DFT results

Formula & Space group & Case & Method & Volume [Å³/atom] & expt. \\
\hline
scheelite-type LuVO4 & I41/a & -1.2% biaxial strain in the (110) plane & r²SCAN-L & 11 & unstrained LuVO4 (I41/amd): volume 12.80 Å³/atom (298 K, diffraction) \\
HfTiIr2Ag2Ga2 & P-4m2 & - & DFT-r2SCAN & 16 & - \\
orthorhombic Ga3PSb2 & Pmm2 & - & DFT-r2SCAN & 26 & - \\
Zr2Ni2Sn & Cmmm & - & r²SCAN-L & 18 & Zr2Ni2Sn (P4/mbm): volume 17.05 Å³/atom (diffraction) \\